When monoclinic Ni2Pt2SiGe3 (Pm, #6) is calculated with MACE-MPA-0 (machine-learned potential), the E_f is -0.43 eV atom⁻¹.
We ran PBE on orthorhombic hafnium titanium oxide (Hf3TiO8) (Pmm2, #25) and found that its lattice parameter along the a axis is 3.540 Å, its length of lattice vector b is 7.154 Å, its lattice parameter c is 5.296 Å, its mass density is 8.807 g/cm3 and its mean NN distance is 1.998 Å.
We ran PBE on tetragonal Pb5S4Se (I4/mmm, #139) (pressure: 1.5 GPa) and found that its average volume per atom is 26.9 Å³ per atom.
We ran GLLB-SC on monoclinic magnesium cadmium sulfide (MgCdS10) (C2/m, #12) (remark: doubtful) and found that its harmonic average of the effective mass of holes over crystal directions is 0.735 m₀.
When monoclinic zinc aluminum zirconium nitride (ZnAl2ZrN4) (Pm, #6) (pressure: 3 GPa) is calculated with PBEsol, the calculated minimum direct energy gap is 2.529 eV.
We ran PW91 on orthorhombic lead titanium hafnium oxide (Pb2TiHfO6) (Amm2, #38) (remark: doubtful) and found that its conduction-band effective mass is 1.06 m₀.
When monoclinic strontium silver lead oxide (SrAg4PbO4) (C2, #5) is calculated with LDA, the harmonic average of the effective mass of holes over crystal directions is 1.393 m₀.
When trigonal MoTiSSe3 (P3m1, #156) is calculated with PBE+D3(BJ), the mass density is 5.829 g/cm3, the mean NN distance is 2.494 Å, the lattice parameter along the a axis is 3.324 Å, the lattice parameter c is 12.29 Å and the mean Ti-site bond distance (CN = 6) is 2.481 Å.
We ran r2SCAN on trigonal scandium indium nitride (ScInN2) (P-3m1, #164) and found that its conduction-band effective mass is 0.45 m₀.
We ran r2SCAN on hexagonal tungsten phosphide (WP) (P-6m2, #187) and found that its average volume per atom is 14.4 Å³ per atom. In the lab, WP (Pnma) shows a volume of 14.39 Å³/atom (diffraction).
We ran PET-OMAD-S (machine-learned potential) on trigonal lead cadmium selenide (PbCdSe2) (P3m1, #156) and found that its E_f is -0.40 eV atom⁻¹.
When 4H-SiC is calculated with HSE06@PBE, the calculated VBM–CBM gap is 3.18 eV. As measured, SiC (P63mc) has a band gap of 3.3 eV (4H, indirect).
We ran MACE-MPA-0 (machine-learned potential) on Ba2TiNbO6 (P4/mmm) and found that its elastic modulus C44 is 85.17 GPa, its VRH Poisson's ratio is 0.266, its polycrystalline longitudinal elastic wave velocity vl is 6.679 km s⁻¹, its vt (polycrystal) is 3.771 km s⁻¹ and its Debye temperature derived from elastic moduli is 520.7 K.
We ran r²SCAN+D3(BJ) on orthorhombic GaAgOS (Pmm2, #25) (-3.6% (010) biaxial strain, out-of-plane dimension fixed) and found that its calculated VBM–CBM gap is 0.00 eV.
When monoclinic indium gallium aluminum oxide (In2GaAlO6) (Cm, #8) is calculated with SevenNet-0 (machine-learned potential), the average volume per atom is 12.3 Å³ per atom.
When tetragonal GaPO4 (I-4, #82) is calculated with r2SCAN, the calculated VBM–CBM gap is 5.57 eV. Measurements on GaPO4 (P3121) find a band gap of 7.1 eV.